[PET-MAD] CaScPd2 (P4/mmm), temperature: 1200: CTE anisotropy Δα (max − min over a, b and c) between 300 K and 1200 K, from MD using a universal MLIP = 3.7 ppm/K
[r²SCAN+rVV10] Sc₅SnTe₅ (C2/m, #12), (010) facet: specific surface energy = 0.55 J m⁻²
[DD-RSH-CAM with spin-orbit coupling] BiZrO₄ (P-1, #2): offset of the lowest direct gap above the band gap calculated with DD-RSH-CAM = 0.00 eV
[r²SCAN, from the Fermi surface] AlB2-type MgB2 (P6/mmm): direction-averaged plasma frequency = 7.13 eV [experiment: plasma energy 6.3 eV (roughly, along c, from the spectral weight below 1.7 eV, at room temperature, by ellipsometry and reflectivity, on a single crystal)]
[r²SCAN+rVV10] BiOS (I4/mmm, #139): ΔE_f = -0.92 eV/atom
[anisotropic Eliashberg theory in r²SCAN] Mo₂Si (I4/mcm, #140): anisotropic Eliashberg Tc with the r2SCAN functional (incl. SOC correction, if any) = 5.2 K
[r²SCAN+rVV10] Nd3AlSe6 (Cmc21): crystallographic density D_x = 5.56 g/cm^3, formation energy with respect to competing phases = 17 meV per atom
[Boltzmann equation in r²SCAN, with Mg's mass set to 137.3] MgZr₂O₅ (Cmcm, #63), temperature: 600, mass of: Mg, mass: 137.3: relative coherence contribution to the lattice thermal conductivity at 600 K (BTE, r2SCAN, one element's mass changed) = 18.50 %, relative weight of four-phonon processes in the scattering of heat-conducting phonons at 600 K after changing the mass of one atomic species (r2SCAN Boltzmann transport) = 14.8 %, phonon mean free path at 50% cumulative lattice thermal conductivity at 600 K (BTE, r2SCAN, one element's mass changed) = 24.3 nm, lattice thermal conductivity along the a axis at 600 K from the Boltzmann transport equation in r2SCAN with the atomic mass of one element changed = 3.90 W/mK, b-axis lattice thermal conductivity at 600 K (BTE, r2SCAN) with the atomic mass of one element changed = 3.15 W/mK, c-axis lattice thermal conductivity at 600 K from the Boltzmann transport equation in r2SCAN with the atomic mass of one element altered = 3.29 W/mK
[r²SCAN+DMFT at 600 K with no U on the anions, paramagnetic, from the conductivity under 0.5 eV] TiTaN₂ (R-3m, #166), double counting: following, bands: r2scan, kelvin: 600, wavelength: 633: plasma energy ħω_p from σ_1(ω) below 0.5 eV in dynamical mean-field theory = 8.75 eV
[Meep, on r²SCAN] MgPt3Ga3 (Ia-3d), gap: HSE06, wavelength: 248, period: 100, width: 30, height: 150: extinction ratio of the wire-grid polariser at a wavelength of 248 nm = 26.1 dB, 248 nm transmittance as a wire-grid polarizer = 45 %
[DD-r²SCANH] alpha-BeSO₄: calculated E_gap = 12.04 eV
[r²SCAN+rVV10] BiRuO₅ (P1, #1): ΔE_f = -0.92 eV/atom
[r²SCAN] BaNi₅Sb₃ (Cmcm, #63): mean atomic volume = 18.3 Å³/atom
[G0W0@r²SCAN (with r²SCAN's spin-orbit coupling added)] ScWN3 (R3c): calculated direct bandgap E_g,dir (G0W0 with SOC) = 2.21 eV, lowest direct bandgap relative to the fundamental bandgap (one-shot GW with spin-orbit interaction) = 0.03 eV
[PBEsol, harmonic] Ni₅Ge₃ (C2/c, #15), element: Ge: lowest non-acoustic phonon frequency at Γ using the PBEsol functional (negative values denote imaginary modes) = 29 1/cm, highest zone-centre vibrational frequency in PBEsol neglecting LO–TO splitting = 317 1/cm, lowest cell-doubling zone-boundary phonon frequency from PBEsol (imaginary frequencies given as negative) = 53 1/cm, PBEsol frequency of the most unstable phonon mode (negative, or 0 if no mode is unstable) = 0 1/cm, maximum phonon frequency (PBEsol) = 325 1/cm, centroid of the PBEsol phonon density of states = 182 1/cm
[r²SCAN+rVV10] TaNiAs (Pnma, #62): ΔE_f = -0.48 eV/atom
[r²SCAN] Y₂CS (R-3m, #166): electron band mass = 0.19 m_0
[Meep, on r²SCAN] V₂BC (Cmcm, #63): dense L/S contrast of the mask = 93.6 %, mask's best-focus shift between two pitches = 6.5 nm
[r²SCAN] MnFeAl₄ (P4/mmm, #123): ΔE_f = -0.23 eV/atom
[r²SCAN] KAu3Cd2 (Cmcm), (130) surface: specific surface energy = 0.59 J m⁻²
[r²SCAN+rVV10] Mg₂HgCdSe₄ (I-42m, #121): ΔE_f = -0.96 eV/atom
[r²SCAN] Fe₅Co₆Ga (Immm, #71): crystallographic density D_x = 8.47 g/cm^3, formation energy with respect to competing phases = 0 meV per atom, cohesive energy per atom = 4.78 eV/atom, electronic density of states at the Fermi level N(E_F) = 0.18 per eV per atom
[r²SCAN+rVV10] wurtzite HgSe: shear elastic modulus = 12 GPa, Young's modulus of elasticity = 34 GPa [experiment: HgSe (F-43m): shear modulus 14.8 GPa (isotropic average of measured elastic constants)]
[r²SCAN] Sc3Ni4Ge4 (Immm): r2SCAN resistivity of a square wire of width 8 nm at 300 K, including any spin-orbit correction = 46.0 micro-ohm cm, Drude relaxation time at 300 K (r2SCAN, with any spin-orbit correction) = 15.3 fs, phonon contribution to the electrical resistivity at 77 K (Ziman formula) = 6.13 micro-ohm cm, Drude plasma frequency from r2SCAN, SOC-corrected where applicable = 2.67 eV, r2SCAN phonon-limited temperature coefficient of resistivity α at 300 K with any correction for spin-orbit coupling = 0.370 % per K, resistivity anisotropy ρ_max/ρ_min (r2SCAN, with any spin-orbit correction) = 2.60
[GGA-PBEsol] LaNb2Ge2 (I4/mmm): bulk modulus B_0 = 124 GPa
[r²SCAN] NaSbTe₂ (R-3m, #166): crystallographic density D_x = 5.24 g/cm^3, formation energy with respect to competing phases = -27 meV per atom, cohesive energy per atom = 2.58 eV/atom [experiment: NaSbTe2 (cubic, Fm-3m): density 5.24 g/cm³ (calculated from lattice parameters; quenched, metastable)]
[r²SCAN+rVV10] AgZn2InTe4 (I-42m): hydrostatic piezoelectric coefficient d_h = 0.0 pC/N, maximum shear piezoelectric coefficient = 0.3 pC/N, maximum thickness-shear electromechanical coupling coefficient k² = 0.0 %
[GGA-PBEsol] Ti₃Sb (Pm-3n, #223): calculated E_gap = 0.00 eV [experiment: band gap 0 eV (A15, a metal, no gap)]
[r²SCAN] Th₅Rh₂ (C2/c, #15), (11-1) facet: specific surface energy = 1.19 J m⁻²
[r²SCAN] LiNd2S3 (Immm): polarization contrast in reflectance at 633 nm = 19 points, ⟨ε_2^inter⟩ (λ = 800–2500 nm) = 0.6, volume-normalized absorption cross-section of a small spherical particle in water, averaged over λ = 700–1350 nm = 26.4 μm² per μm³, volume-normalized absorption cross-section of a small spherical particle in water, averaged over λ = 400–700 nm = 5.7 μm² per μm³
[r²SCAN+rVV10] BiRhSe (P213): net spin moment = 0.00 μB/atom
[r²SCAN+DMFT at 600 K with a fixed double counting] MnFe3Si4 (R3): visible light transmittance of a 10 nm metal film (DMFT) = 29 %, paramagnetic gap from the DMFT optics calculation = 0.0 eV, ∫σ_DMFT(ω)dω/∫σ_band(ω)dω for ħω below 0.5 eV = 101 %, DMFT absorption coefficient at 5000 nm = 13.5 per μm, DMFT reflectance at 5000 nm = 69 %, flat-surface solar absorptivity calculated by DMFT = 54 %